First-principles data

Task: estimate the HSE06 result for Sr2Hf3O8 (P-1).
Answer: magnetization M 0.00 Bohr magnetons per atom

Task: estimate the G0W0 from r²SCAN result for Ba4ZrTi3O12 (I4mm).
Answer: electron complexity factor (G0W0) 2.1, minimum eigenvalue of the G0W0 electron effective mass tensor 0.47 m₀, G0W0 electron effective mass along the heaviest direction 7.54 m₀, assured electron Fermi-surface complexity factor N_v*K* at the G₀W₀ level 2.1 and assured electron DOS mass m_de from one-shot GW 1.13 m₀

Task: estimate the r2SCAN result for the (001) surface plane of tetrataenite (FeNi).
Answer: surface energy per unit area 2.64 J/m²

Task: estimate the r2SCAN result for the (31-1) surface of Sc2Ti2N3 (C2/m).
Answer: surface energy per unit area 1.53 J/m²

Q: What does HSE06 give for SrGeO3 (P21/c)?
A: The calculated band gap is 5.12 eV.
As measured, SrGeO3 (cubic perovskite, Pm-3m) has a band gap of 2.7 eV.

Task: estimate the derived from AMSET without the carriers' screening of phonons (r²SCAN's bands fitted to HSE06's, with spin-orbit coupling), and from the phonons' Boltzmann equation (r²SCAN+rVV10) result for Zn2BeO3 (Imm2).
Answer: dimensionless figure of merit at 600 K, optimised over electron concentration, with the phonon thermal conductivity scaled from 300 K 0.0112

Q: What does r2SCAN give for LaOS (Cmce)?
A: The formation enthalpy is -2.90 eV per atom.

Q: What does r2SCAN give for Sr2MnO4 (I4/mmm)?
A: The calculated band gap is 1.18 eV.

Task: estimate the HSE06 result for BaVTeO6 (P-31c).
Answer: calculated direct band gap 3.19 eV and calculated band gap including spin-orbit coupling 3.17 eV

Task: estimate the r2SCAN result for a Fe2MnAl(112) slab (I4/mmm).
Answer: electron work function 4.65 eV

Task: estimate the r2SCAN result for Ni2ZnSi2 (P-3m1).
Answer: formation enthalpy -0.37 eV per atom

Task: estimate the r2SCAN result for a Fe5B2(310) slab (C2/c).
Answer: surface energy per unit area 2.57 J/m²

Task: estimate the r2SCAN result for FeCo (R-3m).
Answer: cell volume per atom 11.6 Å^3/atom
When FeCo (Pm-3m) is measured, the volume is 11.66 Å³/atom (diffraction).

Task: estimate the r²SCAN+U result for Ti2O3 (C2/c) (remark: the magnetic order is undecided).
Answer: magnetization M 0.00 Bohr magnetons per atom

Task: estimate the HSE06 result for RbLi6NbO6 (R-3m).
Answer: lattice thermal conductivity (LTC) along the highest-LTC direction, HSE06-BTE, 300 K 6.81 W/m·K

Task: estimate the r2SCAN result for WFe22B6 (F-43m).
Answer: density ρ 8.09 g/cc, decomposition energy ΔE_d (compound minus competing phases) 43 meV per atom, atomization energy per atom 5.21 eV per atom and density of states at the Fermi level 0.59 per eV per atom